Computed values

YHf2Ir2 (Fmmm, No. 69) was studied in r²SCAN, where its density of states within about 0.4 eV of the Fermi level equals 0.754 states/eV per atom and its highest zone-centre vibration of the computed cell equals 200.4 cm⁻¹.

Within optB88-vdW, L10 PtMn (+1.5% biaxial strain parallel to (110)) is found to have a density of states within about 0.4 eV of the Fermi level of 0.584 states/eV per atom, a largest spin moment on one atom of 3.568 μB, an energy relative to the unstrained cell of 5.155 meV/atom and a mean in-plane stress, positive in tension of 3.696 GPa. Experiment gives unstrained PtMn (P4/mmm) an ordered moment of 4.3 μB (powder, for Mn, 295 K, neutron diffraction).

Within LDA, MgIr3 (Imm2, No. 44) is found to have a density of states within about 0.4 eV of the Fermi level of 0.559 states/eV per atom.

Within OFR2, MnP-type platinum silicide is found to have a density of states within about 0.4 eV of the Fermi level of 0.240 states/eV per atom.

Pd3Zn (R-3m, No. 166) was studied in HSE06, where its density of states within about 0.4 eV of the Fermi level equals 0.663 states/eV per atom.

Within GGA-PBEsol, TaVN2 (P31m, No. 157) (in the TaNbN2 lattice) (remark: doubtful) is found to have a density of states within about 0.4 eV of the Fermi level of 0.312 states/eV per atom.

Within LDA+SOC, Ta3Mo (P4/mmm) is found to have a density of states within about 0.4 eV of the Fermi level of 1.127 states/eV per atom.

K4Pb2Bi3Sb (Cm, No. 8) was studied in vdW-DF2, where its density of states within about 0.4 eV of the Fermi level equals 0.796 states/eV per atom and its energy of mixing from K2PbSb2 and K2PbBi2 in the Ibam structure equals 0.279 meV/atom.

Within HSEsol, LaNi2P2 (I4/mmm) is found to have a density of states within about 0.4 eV of the Fermi level of 0.272 states/eV per atom.

gamma titanium aluminide was studied in r²SCAN, where its density of states within about 0.4 eV of the Fermi level equals 0.812 states/eV per atom.

Within WC, Ge5C (P21, No. 4) (uniaxially strained by +3% along [010]) is found to have a density of states within about 0.4 eV of the Fermi level of 0.237 states/eV per atom.

Ti2Cu3Ag (P-6m2, No. 187) was studied in MS1, where its density of states within about 0.4 eV of the Fermi level equals 0.678 states/eV per atom and its energy of mixing from TiCu2 and TiAg2 in the P6/mmm structure equals 31.85 meV/atom.

MnRhPtAu (Pmmm, No. 47) was studied in AM05, where its density of states within about 0.4 eV of the Fermi level equals 0.999 states/eV per atom and its largest spin moment on one atom equals 3.690 μB.

SrAg3AlGa (P63/mmc, No. 194) was studied in SCAN+rVV10 (remark: doubtful), where its density of states within about 0.4 eV of the Fermi level equals 0.408 states/eV per atom.

Within HISS+SOC, Hf2ZrGa3Al6 (Fmmm, No. 69) (at p = 2 GPa) is found to have a density of states within about 0.4 eV of the Fermi level of 0.228 states/eV per atom.

HfZrAsP (R3m) was studied in optB86b-vdW, where its density of states within about 0.4 eV of the Fermi level equals 0.221 states/eV per atom.